crystal	symmetry	case	measured	functional	remark	result
rhombohedral ScBi$_3$Se$_6$	R3m	-	-	PET-OMat-S+D3(BJ) (machine-learned potential)	-	bulk modulus 35 GPa
monoclinic KLiSnS$_2$	C2/m	-	-	HSE06	-	theoretical smallest direct gap 2.408 eV
monoclinic CdZn$_3$Se$_3$Te	Cm	-	-	PBEsol	-	formation energy -0.53 eV/atom
monoclinic GaAlBiSb	Cc	-	-	r2SCAN	-	shortest distance from Bi to its first shell of neighbours 2.739 Å; longest distance from Bi to its first shell of neighbours 2.751 Å
trigonal CdZn$_2$S$_3$	P3m1	at 1.5 GPa	-	PBEsol+D3(BJ)	without LO-TO splitting	highest zone-center phonon frequency 367 cm-1
RbNbO3	R3m	-	RbNbO3 (P-1): volume = 17.24 Å³/atom (diffraction)	MACE-MPA-0 (machine-learned potential)	-	volume 14.4 Å³/atom
ScGa4N5	I-4m2	-	-	HSE06	-	theoretical smallest direct gap 3.223 eV; hole mass (harmonic mean over directions) 0.739 m_e
trigonal CuAu	P-3m1	-	-	r2SCAN	-	density of states within about 0.2 eV of the Fermi level 0.297 states/eV per atom; mean Fermi velocity 11.18 10⁵ m/s; Drude plasma energy (mean over directions) 8.329 eV; Drude plasma energy (in the basal plane) 8.862 eV; Drude plasma energy (along c) 7.145 eV; resistivity times mean free path, ρλ (mean over directions) 8.279 10⁻¹⁶ Ω m²
orthorhombic H$_5$NCl$_2$	Imm2	at 2 GPa	-	HSE06+D3	-	lattice constant a 5.330 Å; lattice constant b 5.661 Å; lattice constant c 6.647 Å; density 1.490 g/cm³; mean distance to the nearest neighbour 1.214 Å; shortest distance from H to its first shell of neighbours 1.027 Å
Cd2SSe	R3m	-	-	PBEsol	-	volume 26.5 Å³/atom
tetragonal Cd$_2$SeTe	P-4m2	-2.25% uniaxial strain along [001], other dimensions held	-	LDA	-	energy relative to the unstrained cell 3.105 meV/atom; uniaxial stress, positive in tension -1.474 GPa
rhombohedral HgHfO$_3$	R-3c	-	-	r2SCAN+rVV10	-	mean electron effective mass 0.38 m_e
orthorhombic TaNb$_3$Mo$_4$	Pmmm	+0.8% uniaxial strain along [010]	-	HISS	-	volume 16.4 Å³/atom
tetragonal BaZrO$_3$ (barium zirconate)	I4/mcm	+4.5% shear strain between [110] and [001]	unstrained BaZrO3 (Pm-3m): band gap = 5.02 eV (powder, diffuse reflectance)	HSE06	-	theoretical band gap 4.55 eV
orthorhombic BaO$_2$ (barium peroxide)	Cmcm	-3.6% uniaxial strain along [010]	-	SevenNet-l3i5 (machine-learned potential)	-	energy relative to the unstrained cell 0.689 meV/atom; uniaxial stress, positive in tension -0.271 GPa
rhombohedral SnNb$_4$Ge$_5$	R3m	-	-	PBEsol	-	lowest optical phonon at the zone centre (negative if imaginary) 26.75 cm⁻¹